Calculated properties

formula  symmetry  system  method  remark  result  observed
Ba4CoCuO6  C2/m  -  r²SCAN  -  highest Γ-point phonon frequency of the simulation cell 612.0 cm^-1; maximum local spin moment 1.685 μ_B  -
orthorhombic ordered KNa0.5Li0.5ZnS2  No. 21  -  r²SCAN  -  calculated density 2.795 g/cm³; average nearest-neighbor distance 2.598 Å; unit cell dimension a 5.729 Å; b 13.29 Å; unit-cell parameter c 5.731 Å; S-site bond length averaged over the 4 nearest neighbours 2.446 Å  -
Cd4SnGeO8  C2/m  -  r²SCAN  doubtful  harmonic mean of the directional hole effective masses 1.587 mₑ  -
hexagonal NbIrIn  No. 189  -  SG4  -  enthalpy of formation -0.30 eV/atom  -
monoclinic In2PbGeTe2  No. 8  under biaxial strain of +3% in the (001) plane  r2SCANh  -  calculated bandgap energy 0.00 eV  -
tetragonal LaAuOSe  No. 129  -  LDA  -  enthalpy of formation -2.02 eV/atom  -
tetragonal MnPt4  No. 87  -  SevenNet-l3i5 (machine-learned potential)  not the ground state  enthalpy of formation -0.26 eV/atom  -
trigonal ZnLaPt2Al2  No. 164  -  HSE  -  electronic density of states near the Fermi level (within about 0.2 eV) 0.348 states/eV per atom  -
rhombohedral RbIrF6  No. 166  -  WC  -  magnetic moment per atom 0.25 μB per atom  -
tetragonal Li6S2Se  No. 139  under biaxial strain of +0.75% in the (001) plane  optB88-vdW  -  strain energy E_s 0.401 meV per atom; half-trace of the in-plane stress tensor (compression negative) 0.655 GPa  -
orthorhombic ZrV5Ga2N2  No. 38  -  PET-MAD-S 1.6 (machine-learned potential)  without LO-TO splitting  highest phonon wavenumber at q = 0 (without LO–TO splitting) 588 cm^-1  -
Ca2SF2  P-3m1  -  GGA-PBEsol  -  mean electronic dielectric constant ε_∞ 3.450; direction-averaged n(0) 1.857; linear birefringence (e-ray index minus o-ray index) -0.100  -
tetragonal ordered Sn0.8Ge0.2Te  No. 79  shear strain of +1.12% between the [100] and [001] directions  HSE  -  calculated smallest direct gap 0.423 eV; strain energy E_s -1.445 meV per atom; σ_shear -0.229 GPa  -
CdLa3O  Pm-3m  -  GGA-PBEsol  -  lowest zone-centre optic mode frequency (negative when imaginary) 68.76 cm^-1  -
orthorhombic MgMnPt2  No. 65  -  LDA  -  calculated bandgap energy 0.00 eV  -
monoclinic W2TaVC2  No. 8  -  HSE  -  enthalpy of formation -0.26 eV/atom  -
orthorhombic ordered Ga0.8Al0.2P  No. 44  fixed Ga4AlAs5 cell  HSE  -  calculated bandgap energy 2.00 eV  -
trigonal HfNbSe2Te2  No. 164  -  HSE06+D3(BJ)  -  electronic density of states near the Fermi level (within about 0.2 eV) 0.444 states/eV per atom; Hill shear modulus 34.82 GPa; Young's modulus E in the Hill approximation 83.31 GPa; elastic constant C11 106.8 GPa; elastic constant C12 22.01 GPa; elastic constant C13 20.78 GPa  -
Zr3SSe5  P3m1  +2% biaxial strain in the (0001) plane  PET-OMat-S+D3(BJ) (machine-learned potential)  without LO-TO splitting  highest phonon wavenumber at q = 0 (without LO–TO splitting) 299 cm^-1  -
AgCOBr  Pmn21  -  rVV10  -  V/N 22.4 Å³ per atom  -
cubic CuGeBi  No. 216  -  GGA-PBEsol  -  enthalpy of formation 0.17 eV/atom  -
monoclinic LuSc3Hf2C4  No. 5  -  PET-MAD-S 1.6 (machine-learned potential)  -  highest Γ-point phonon frequency of the simulation cell 588.4 cm^-1; E_mix (ref. Sc2HfC2 and Lu2HfC2, both Immm) 3.378 meV per atom  -
monoclinic ordered Sn0.25Ge0.75S  No. 6  under biaxial strain of +1.2% in the (001) plane  HSE  -  calculated bandgap energy 1.65 eV  Sn0.25Ge0.75S (Pnma): band gap 1.4 eV (nanostructure, diffuse reflectance)
monoclinic BaSrMgB2S6  No. 8  under biaxial strain of -2% in the (100) plane  BLYP+D3(BJ)  -  calculated bandgap energy 1.58 eV  -